HSE06@PBE run on tetragonal ordered NaCl0.75Br0.25 (space group I4/mmm), +1.5% equibiaxial strain in (100) finished: calculated direct gap Eg,dir = 5.823 eV
r²SCAN+D4 run on monoclinic Mg2CdZnS4 (space group Cm) finished: calculated direct gap Eg,dir = 2.775 eV
B3LYP run on orthorhombic Li2HOI (space group Pnma) finished: calculated direct gap Eg,dir = 6.000 eV
GW (G₀W₀@PBE) run on cubic BaTiO3, -3% equibiaxial strain in (110) finished: calculated direct gap Eg,dir = 2.977 eV [measured: unstrained BaTiO3 (Pm-3m): band gap = 3.41 eV (thermal gap from high-temperature equilibrium conductivity (above 600 C), conductivity minimum vs PO2)]
GW (G₀W₀@PBE) run on rhombohedral Al2O3 (space group R3m) finished: calculated direct gap Eg,dir = 6.316 eV [measured: Al2O3 (α, R-3c): band gap = 8.7 eV (single crystal)]
GW (G₀W₀@PBE) run on RbCdF3 (space group Pm-3m), on the lattice of CsCdF3 finished: calculated direct gap Eg,dir = 7.120 eV
HSE06@PBE run on ZrPCl (space group P3m1), -0.8% biaxial strain in the (0001) plane finished: calculated direct gap Eg,dir = 2.706 eV
HSE06@PBE run on monoclinic ordered Ge0.375Si0.625 (space group Cm), +1.5% equibiaxial strain in (100) finished: calculated direct gap Eg,dir = 1.011 eV
r2SCAN meta-GGA run on orthorhombic K2NiAs2 (space group Cmcm) finished: calculated direct gap Eg,dir = 0.318 eV
DFT (PBEsol) run on tetragonal LaYGa2O6 (space group P4/mmm) finished: calculated direct gap Eg,dir = 3.387 eV
RPBE run on rhombohedral YInAlGaO6 (space group R3), +0.5% equibiaxial strain in (0001) finished: calculated direct gap Eg,dir = 2.955 eV
WC run on ferroelectric orthorhombic HfO2 finished: calculated direct gap Eg,dir = 4.511 eV [measured: HfO2 (phase not stated): smallest direct gap = 5.9 eV]
HSE06@PBE run on monoclinic Ca2Mg4SbBi3 (space group Cm) finished: calculated direct gap Eg,dir = 1.290 eV
r2SCAN meta-GGA run on SnS2, sheet finished: calculated direct gap Eg,dir = 1.430 eV
HSE06@PBE run on monoclinic GeSi2N4 (space group Cc) finished: calculated direct gap Eg,dir = 4.834 eV
DFT-LDA run on monoclinic ordered W0.5Mo0.5S2 (space group Pm), +1% equibiaxial strain in (001) finished: calculated direct gap Eg,dir = 1.639 eV [measured: unstrained W0.5Mo0.5S2 (alloy, 2H, P63/mmc): smallest direct gap = 1.94 eV (80 K, reflectance spectroscopy)]
HSE06 hybrid DFT run on trigonal Cu2InGaO4 (space group P-3m1), +1.2% equibiaxial strain in (0001) finished: calculated direct gap Eg,dir = 2.713 eV
PBE0@PBE run on thortveitite-type Mg2As2O7, -3% equibiaxial strain in (010) finished: calculated direct gap Eg,dir = 5.954 eV
PBE0@PBE run on orthorhombic GaB3N3P (space group Pmm2) finished: calculated direct gap Eg,dir = 3.183 eV
rev-vdW-DF2 run on monoclinic ordered Ge0.5Si2.5N4 (space group Pm), -3% (010) biaxial strain, out-of-plane dimension fixed finished: calculated direct gap Eg,dir = 4.204 eV
PBE0@PBE run on demicheleite-(Cl) (BiSCl), +1% equibiaxial strain in (001) finished: calculated direct gap Eg,dir = 3.226 eV [measured: unstrained BiSCl (SbSI type, Pnma): band gap = 1.89 eV]
r²SCAN0 run on ScLaSi2O7 (space group C2) finished: calculated direct gap Eg,dir = 7.821 eV
DFT (PBE) run on LiBiO2 (space group R-3m) finished: calculated direct gap Eg,dir = 1.441 eV
DFT (PBE) run on orthorhombic AgCu3O2 (space group Cmce) finished: calculated direct gap Eg,dir = 0.535 eV